Simulation summary

Crystal & Symmetry & System & Method & Remark & Computed band gap [eV] & lab value \\
\hline
half-Heusler TiPdSn & - & - & HSE06 & - & 0.74 & - \\
stannite Cu2ZnGeSe4 & I-42m & -1.2% uniaxial strain along [100] & PBEsol & - & 0.00 & unstrained Cu2ZnGeSe4 (I-4): band gap = 1.38 eV (powder, diffuse reflectance) \\
sodium chloride (NaCl) & - & - & GW (G0W0@LDA) & - & 8.10 & band gap = 8.5 eV \\
Na2CdI4 & Cmmm & - & PBEsol & - & 2.46 & - \\
AgCu2 & Immm & - & WC & - & 0.00 & - \\
two-layer pseudowollastonite (CaSiO3) & - & +2.4% strain applied along the [001] axis & PBEsol & - & 4.65 & - \\
Ba2BiTaO6 & R-3 & - & HISS & doubtful: the cells may differ in a second way, such as a distortion that only some of them made, so their differences needn't come from the stated change & 4.14 & Ba2BiTaO6 (R-3): band gap = 3.2 eV (film, 40 nm, optical absorption) \\
BaSbAsO6 & P312 & under 8 GPa pressure & TM & - & 3.62 & - \\
BeMg3Te3S & Cm & - & B3LYP & - & 3.40 & - \\
intermetallic Pd5Sn7 & I4mm & - & HSE06 & - & 0.00 & - \\
intermetallic AlTi & Cmme & - & mBEEF & - & 0.00 & AlTi (P4/mmm): band gap = 0 eV (metallic, no gap) \\
HfSiO4 & P4/nbm & - & DD-PBE0 & - & 6.44 & HfSiO4 (amorphous): band gap = 6.0 eV \\